Computed values

According to DFT (PBEsol), Au2 Se3 Si1 [Cc] has a bulk modulus B_0 of 29 GPa.
According to r2SCAN meta-GGA, C2 Ge1 Mo4 Si1 [P-6m2] has a V/N of 13 Å^3/atom.
At the r²SCAN+SOC level, In1 S3 Y1 [Pnma] shows a V/N of 22 Å^3/atom.
At the r2SCAN meta-GGA level, Al1 In1 Li2 S3 Se1 [P1] shows a formation energy from the elements of -1.3 eV atom⁻¹.
According to DFT (PBEsol), Ag1 Cu1 Sr1 Zn1 [R3m] (remark: without LO-TO splitting) has a highest-frequency Γ mode without LO–TO splitting of 194 cm⁻¹.
According to r2SCAN meta-GGA, Ag2 Ge1 Te3 [Cmc2_1] (remark: without LO-TO splitting) has a highest-frequency Γ mode without LO–TO splitting of 232 cm⁻¹.
At the vdW-DF2 level, B2 Sb1 Sc4 Te1 [P-6m2] shows a V/N of 21 Å^3/atom.
According to HSE06 hybrid DFT, Ag2 Ge1 O1 Te2 [Cmc2_1] has a formation energy from the elements of -0.5 eV atom⁻¹.
According to HSE06 hybrid DFT, C1 Hf1 N3 Ti3 [P4/mmm] has a calculated VBM–CBM gap of 0.0 eV.
According to r2SCAN meta-GGA, ordered YTe0.5S0.5 [R3m] has a formation energy from the elements of -2.0 eV atom⁻¹.
Measurements on unstrained KNbO3 (P4mm) find a volume of 12.98 Å³/atom (diffraction). At the r2SCAN meta-GGA level, potassium niobate [P4mm] (uniaxially strained by -2% along [001]) shows a V/N of 13 Å^3/atom.
According to r2SCAN meta-GGA, Al3 Bi2 In1 P2 [Amm2] has a highest Γ-point phonon frequency of the simulation cell of 368.1 cm⁻¹.
At the r2SCAN meta-GGA level, Cl3 F3 Fr2 Ga1 Na1 [Fmm2] shows a directional harmonic mean hole mass ⟨1/m_h*⟩⁻¹ of 1.292 m_e and a highest Γ-point phonon frequency of the simulation cell of 527.2 cm⁻¹.
According to vdW-DF-cx, Mg5ScPd3Zn3 [Imm2] has a N(E) within ~0.4 eV of E_F of 0.401 states/eV per atom.
According to WC, Al3P2As [I-4m2] has a V/N of 21 Å^3/atom.
At the rVV10 level, Al1 F4 Ga3 Se4 [P3m1] (using the AlGa3S4F4 cell parameters) (remark: without LO-TO splitting) shows a highest-frequency Γ mode without LO–TO splitting of 780 cm⁻¹.
At the DFT (PBEsol) level, platinum ditelluride [Fd-3m] (remark: without LO-TO splitting) shows a highest-frequency Γ mode without LO–TO splitting of 179 cm⁻¹.
According to rVV10, ordered ZrS1.5Se0.5 [Pm] has a formation energy from the elements of -1.6 eV atom⁻¹.
According to DFT (PBEsol), Ba1 Ge1 Sn1 Sr1 [Amm2] has a N(E) within ~0.2 eV of E_F of 0.375 states/eV per atom, an avg. Fermi velocity v_F of 3.989 10⁵ m/s, a G_H of 21.90 GPa, a VRH Young's modulus of 54.41 GPa, a ħω_p (directional average) of 2.374 eV and a bulk resistivity × MFP, directional mean of 41.90 10⁻¹⁶ Ω m².
According to PET-OMat-S (machine-learned potential), CaLaZnCu [P3m1] has a V/N of 26 Å^3/atom.
Experimentally, unstrained Si (phase not stated) has a smallest direct gap of 3.4 eV (4.2 K, at the Γ point). According to GW (G0W0@r²SCAN), 2H-silicon ((11-20) in-plane biaxial strain of +2%) has a calculated smallest direct gap of 1.668 eV.
According to HSE06+D3(BJ), bromine pentafluoride [Cmc2_1] (at p = 1.5 GPa) has a V/N of 14 Å^3/atom.
According to r2SCAN meta-GGA, γ′-tetranickel nitride ((001) in-plane biaxial strain of +2.4%) has a V/N of 10 Å^3/atom.
At the HSE06 hybrid DFT level, SrLa2SnO6 [R3] (remark: without LO-TO splitting) shows a highest-frequency Γ mode without LO–TO splitting of 601 cm⁻¹.